Simulation summary

| Crystal | Symmetry | Theory | Cell volume per atom [A^3/atom] | lab value |
|---|---|---|---|---|
| InGa₁₆Al₁₅As₃₂ | I4̄2m | r2SCANh | 22.9 | - |
| Lu₂SI₂ | P3̄m1 | r2SCAN+rVV10 | 27.7 | - |
| Sr₃Al₂As₄ | C2/c | r2SCAN+rVV10 | 26.6 | - |
| Sc16WMo7O48 | Fmmm | r2SCANh | 11.6 | - |
| ScMoGe | I4/mmm | r2SCAN | 17.6 | - |
| Ti₃NbAl₂ | P3̄m1 | r2SCAN | 16.6 | - |
| Zr2TiN | P63/mmc | r2SCAN | 16.8 | - |
| A15 Ta₃Sb | - | r2SCAN | 18.3 | volume = 18.24 Å³/atom (diffraction) |
| Y₂Ni | C2/m | r2SCAN | 24.5 | - |
| La₂MgMoO₆ | P1̄ | r2SCAN | 12.6 | - |
| GaZr3S3 | P21/m | r2SCAN | 21.2 | - |
| La₃Cr₂N₆ | I4/mmm | PBEsol | 13.0 | - |